Rb2K3TlBr6 (rubidium potassium thallium bromide) [#12] by hybrid DFT (HSE06) -> computed direct band gap 4.81 eV, computed band gap with SOC 4.48 eV, computed minimum direct band gap with spin-orbit coupling 4.48 eV
Li4FeSiO6 [C2] by hybrid DFT (HSE06) -> computed direct band gap 3.45 eV
Li2CdZnP2 (lithium cadmium zinc phosphide) [#160] by hybrid DFT (HSE06) -> computed direct band gap 1.81 eV, computed band gap with SOC 1.80 eV
BaLaAuTeSe2 [Cmcm] by hybrid DFT (HSE06) -> computed direct band gap 1.82 eV, computed band gap with SOC 1.65 eV, computed minimum direct band gap with spin-orbit coupling 1.72 eV
Cs2CuHgBr5 (cesium copper mercury bromide) [#36] by r²SCAN+rVV10 -> computed direct band gap 0.88 eV, computed band gap with SOC 0.87 eV
Ag2CuBr3 [P3m1] by hybrid DFT (HSE06) -> computed direct band gap 1.96 eV, computed band gap with SOC 1.95 eV
CsLi2ErI6 [R-3] by hybrid DFT (HSE06) (remark: 4f levels left out) -> computed direct band gap 4.59 eV, computed band gap with SOC 4.03 eV, computed minimum direct band gap with spin-orbit coupling 4.20 eV
NaLiTlSb (sodium lithium thallium antimonide) [#216] by DFT (r2SCAN) -> computed direct band gap 0.70 eV, computed band gap with SOC 0.21 eV
YBi2TaO7 (yttrium bismuth tantalum oxide) [#74] by hybrid DFT (HSE06) -> computed direct band gap 3.52 eV, computed band gap with SOC 2.74 eV, computed minimum direct band gap with spin-orbit coupling 2.90 eV
Li2RaGeS4 [#121] by DFT (r2SCAN) -> computed direct band gap 2.69 eV, computed band gap with SOC 2.69 eV
Na2Ca3Cl8 [C2/m] by hybrid DFT (HSE06) -> computed direct band gap 6.86 eV, computed band gap with SOC 6.85 eV
CsCeS2F [#11] by hybrid DFT (HSE06) -> computed direct band gap 2.59 eV, computed band gap with SOC 2.32 eV
CsRbS2 (cesium rubidium sulfide) [#62] by hybrid DFT (HSE06) -> computed direct band gap 2.86 eV, computed band gap with SOC 2.75 eV
RhPTe [#61] by hybrid DFT (HSE06) -> computed direct band gap 1.44 eV, computed band gap with SOC 1.07 eV, computed minimum direct band gap with spin-orbit coupling 1.41 eV
Ra2La4CuPtO10 [#65] by hybrid DFT (HSE06) -> computed direct band gap 3.29 eV, computed band gap with SOC 3.16 eV
c-Zr3N4 by hybrid DFT (HSE06) -> computed direct band gap 1.56 eV, computed band gap with SOC 1.53 eV [expt.: band gap 1.6 eV (cubic Th3P4 type, direct; spectroscopy combined with theory, soft X-ray spectroscopy), band gap 1.6 eV (cubic (c-Zr3N4))]
TbFe3(BO3)4 [R32] by hybrid DFT (HSE06) (remark: 4f levels left out) -> computed direct band gap 3.78 eV
NH4LuP2O7 [P21/c] by hybrid DFT (HSE06) -> computed direct band gap 7.00 eV, computed band gap with SOC 6.90 eV
Ba3ScU2O9 (barium scandium uranium oxide) [#8] by r²SCAN+U -> computed direct band gap 1.23 eV, computed band gap with SOC 0.89 eV
α-PbO [#129] by hybrid DFT (HSE06) -> computed direct band gap 3.23 eV, computed band gap with SOC 1.84 eV, computed minimum direct band gap with spin-orbit coupling 3.04 eV [expt.: smallest direct gap 2.84 eV (300 K, optical absorption), band gap 1.9 eV (tetragonal, indirect)]
BaGa2Sb2 (barium gallium antimonide) [#62] by hybrid DFT (HSE06) -> computed direct band gap 0.51 eV [expt.: band gap 0.35 eV (orthorhombic, approximate)]
NdDy2In3Se6 (neodymium dysprosium indium selenide) [#12] by hybrid DFT (HSE06) (remark: 4f levels left out) -> computed direct band gap 1.59 eV
ZnAu2(SO4)4 [#43] by DFT (r2SCAN) -> computed direct band gap 2.31 eV, computed band gap with SOC 2.34 eV
CsDy(SO4)2 [#147] by hybrid DFT (HSE06) (remark: 4f levels left out) -> computed direct band gap 7.61 eV